Computed values

Within r2SCAN+rVV10, rubidium lutetium sulfide (RbLuS2) [R-3m, No. 166] is found to have a computed VBM–CBM gap of 2.58 eV. Experiment gives RbLuS2 (R-3m) a band gap of 4.0 eV (doped, band edge in photoluminescence excitation).
Within LDA, barium copper telluride (BaCuTe2) [P4/nmm, No. 129] is found to have a volume of 27.1 Å3/atom.